r2SCAN gives CuAu-ordered CuInS2 [P-4m2] (-1% uniaxial strain along [100]) a volume of 21.1 Å3/atom. In experiments on unstrained CuInS2 (I-42d), the volume is 21.22 Å³/atom (diffraction).